First-principles data

the learned potential PET-MAD, at its own relaxed structure and not DFT's run on MoO8P2 (Cm) finished: volume in a learned potential, at its own relaxed structure = 13.97 Å³ per atom, formation energy in a learned potential, at its own relaxed structures = -2.124 eV per atom, energy above rivals in a learned potential, at its own relaxed structures = 48 meV per atom
the Hubbard-I limit (on PBEsol, with multiplets scaled to measurement) run on AlEuMgO4 (R3m) finished: charge-transfer energy from the filled bands to the 4f shell = 3.6 eV, valence of the lanthanide in the Hubbard-I limit = 3
r2SCAN meta-GGA run on CNb5Si3 Nowotny phase finished: energy of formation = -0.72 eV per atom
r2SCAN+rVV10 run on SmZn9 (P6/mmm) finished: volume = 15.8 Å³ per atom
DFT (PBE) run on Cl2Hg2PbSe2 (I212121) finished: energy of formation = -0.62 eV per atom
DFT (PBE) run on Li3Ge (R-3m) finished: density = 2.56 g/cm³, energy above competing phases = -2 meV/atom, cohesive energy = 2.49 eV/atom, states at Fermi level = 0.15 per eV per atom
r2SCAN+rVV10 run on InTaS2 (P63/mmc) finished: net moment = 0.00 μB per atom
DFT (PBE) run on FeGd2Ir3 (R-3m) finished: energy of formation = -0.68 eV per atom